First-principles data

Q: What does r2SCAN+D3(BJ) give for C₈H₇IO₂Ru (space group P1̄)?
A: The me* is 1.90 m_0.

Q: What does r2SCAN give for LiO₂Cl (space group Cmcm)?
A: The me* is 1.88 m_0.

Task: estimate the rev-vdW-DF2 result for Zn₅MgSe₂Te₄ (space group P3m1).
Answer: me* 0.10 m_0

Q: What does r2SCAN give for Na₃Cs₂Br₅ (space group C2/m) (on the lattice of Rb2Na3Br5)?
A: The me* is 0.36 m_0.

Task: estimate the LDA result for p-chloranil (C₆Cl₄O₂) (at 1.5 GPa) (remark: doubtful).
Answer: me* 3.04 m_0

Task: estimate the HSE06 result for Bi₂MgO₄ (space group C2/m).
Answer: me* 0.62 m_0

Task: estimate the rev-vdW-DF2 result for YOI (space group R3̄m) (-1.2% biaxial strain in the (0001) plane).
Answer: me* 1.26 m_0

Task: estimate the LDA result for As₄Se₂S₃ (space group C2/c).
Answer: me* 0.53 m_0

Q: What does LDA give for Ga₂Se₂Te (space group I4₁md) (-0.75% biaxial strain in the (001) plane)?
A: The me* is 0.32 m_0.

Q: What does PBEsol give for Li3PTe2S2 (space group Pc) (remark: doubtful)?
A: The me* is 0.92 m_0.

Q: What does HSE06+D3(BJ) give for C3H3IO2 (space group Cmce) (at 2 GPa)?
A: The me* is 1.60 m_0.

Q: What does PBEsol give for CaSnO3 (space group R-3) (-3% biaxial strain in the (0001) plane)?
A: The me* is 0.38 m_0.

Q: What does r2SCAN give for Zn₃SiGe₂C₃S₃ (space group P31c) (remark: doubtful)?
A: The me* is 0.34 m_0.

Q: What does r2SCAN give for tialite (TiAl₂O₅)?
A: The me* is 2.58 m_0.

Task: estimate the PBEsol result for beta-TeO₃.
Answer: me* 0.49 m_0

As measured, unstrained BaO (phase not stated) has an electron mass of 0.59 m_e (600 K, Hall mobility).
Q: What does rMGGAC give for NaCl-type BaO (+4.5% shear strain between [001] and [110]) (remark: doubtful)?
A: The me* is 0.50 m_0.

Task: estimate the GFN1-xTB (tight binding) result for Si2GeC3 (space group Cm) (-0.8% biaxial strain in the (100) plane).
Answer: me* 0.72 m_0

Task: estimate the rVV10 result for C₁₀H₉N₃ (space group P1̄) (remark: doubtful).
Answer: me* 5.08 m_0

Q: What does HSE06 give for Ca3BiClBr2 (space group P4/mmm)?
A: The me* is 0.41 m_0.

Task: estimate the r2SCAN result for Cd2Zr3O8 (space group C2/m) (+1.5% biaxial strain in the (010) plane, other dimensions held).
Answer: me* 0.49 m_0

Task: estimate the rVV10 result for CdPb₃SSe₃ (space group Imm2) (+2% uniaxial strain along [100]) (remark: doubtful).
Answer: me* 0.24 m_0

Task: estimate the PBEsol result for AlCs₃F₆ (space group I4/mmm).
Answer: me* 0.45 m_0

Q: What does SCAN give for CuLi₄Br₅ (space group R3m) (+2% uniaxial strain along [11-20])?
A: The me* is 0.39 m_0.

Q: What does WC give for CsH (space group Pm3̄m) (+2% biaxial strain in the (111) plane)?
A: The me* is 0.39 m_0.

Task: estimate the r2SCAN+D3(BJ)-ATM result for C₈H₇BrO₂ (space group P1̄) (remark: doubtful).
Answer: me* 6.33 m_0

Task: estimate the r2SCAN result for SnGe₄S₃Te₂ (space group R3m) (+0.8% biaxial strain in the (0001) plane).
Answer: me* 0.27 m_0

In experiments on Ar (solid, Fm-3m) at ambient pressure, the electron mass is 0.45 m_e (from Wannier series of methyl iodide impurity, impurity absorption spectra).
Task: estimate the TASK result for fcc Ar (space group Fm3̄m) (at 4 GPa).
Answer: me* 0.51 m_0

Q: What does r2SCAN+D3(BJ) give for AlGa₃Se₂S₂ (space group P3m1) (-1.2% uniaxial strain along [1-100])?
A: The me* is 0.49 m_0.

When unstrained Bi2O2Se (tetragonal anti-ThCr2Si2 type, I4/mmm) is measured, the electron mass is 0.17 m_e (single crystal, in the basal plane, Shubnikov-de Haas).
Task: estimate the r2SCAN result for Bi₂O₂Se (space group I4/mmm) (+1.5% shear strain between [001] and [100]).
Answer: me* 0.19 m_0

Q: What does TPSS give for KBaHgBi (space group F-43m)?
A: The me* is 0.18 m_0.

Task: estimate the PBEsol result for Pt₂TiZrSi₂ (space group R3m).
Answer: me* 0.44 m_0

Q: What does PBEsol give for TiSn3O8 (space group Immm) (remark: doubtful)?
A: The me* is 0.36 m_0.